Within PET-OMat-S (machine-learned potential), W2MoSnC4 in P3m1 is found to have a formation energy per atom of 0.53 eV/atom.
Ba2PtSi in R3m was studied in HSE06 (remark: doubtful: it includes the strain energy of another functional's geometry), where its formation energy per atom equals -0.75 eV/atom.
Within PBEsol, Ta2NbWMo2 in Cmmm is found to have an atomic volume of 16.4 Å3/atom.
Hf4BN3 in Pm-3m was studied in HSE06 (remark: doubtful: it includes the strain energy of another functional's geometry), where its formation energy per atom equals -1.57 eV/atom.
KCuCl2 in I-42d was studied in HSE06 (remark: without LO-TO splitting), where its ω_max(Γ) equals 245 cm⁻¹.
Within rVV10, NbF4 in I4/mmm is found to have a density of states within about 0.4 eV of the Fermi energy of 0.635 states/eV per atom and a maximum zone-centre vibrational frequency of the computational cell of 617.0 cm⁻¹.
Within r²SCAN, W2CoIrNi2Si6 in Fmm2 is found to have a theoretical density of 8.740 g/cc, an average distance from each atom to its closest neighbor of 2.368 Å, a lattice parameter along the a axis of 7.807 Å, a cell length b of 7.886 Å, a c of 11.17 Å and an avg. distance from Co to its 8 NNs of 2.365 Å.
vacancy-ordered double perovskite rubidium hexachlorostannate (+1% strain applied along the [001] axis) was studied in evGW0@r2SCAN, where its calculated band gap E_g equals 5.75 eV. Experimentally, unstrained Rb2SnCl6 (Fm-3m) has an optical gap of 4.42 eV (powder, diffuse reflectance).
MnZnGe in P4/nmm was studied in r2SCAN+SOC (remark: not the ground state), where its magnetic moment equals 1.08 Bohr magnetons per atom.
HgCdZn2Te4 in P-4m2 was studied in PET-OMat-S (machine-learned potential), where its bulk modulus equals 38 GPa.
IrRh2 in Immm was studied in MS2, where its calculated band gap E_g equals 0.00 eV.
Within LC-ωPBE, CoAs2 in P21/c (+0.5% uniaxial strain along [010]) is found to have a calculated band gap E_g of 3.87 eV. Experimentally, unstrained CoAs2 (P21/c) has a band gap of 0.35 eV (thermal gap, approximate).
Within PBEsol, ordered Ga0.25Al0.75As0.75Sb0.25 in Cm ((100) biaxial strain, ε = -0.5%) is found to have an elastic strain energy of 0.561 meV per atom and a mean in-plane normal stress in the tension-positive convention of -0.748 GPa.
Mg2HfO4 in C2/m was studied in r²SCAN, where its Hf-site bond length averaged over the 6 nearest neighbours equals 2.095 Å.
Within r²SCAN, K2RuO2Cl4 in I4/mmm is found to have a formation energy per atom of -1.41 eV/atom.
Within HSE06+D3, Ca2Al2Se5 in P-3m1 ((0001) biaxial strain, ε = +0.5%) is found to have an atomic volume of 26.2 Å3/atom.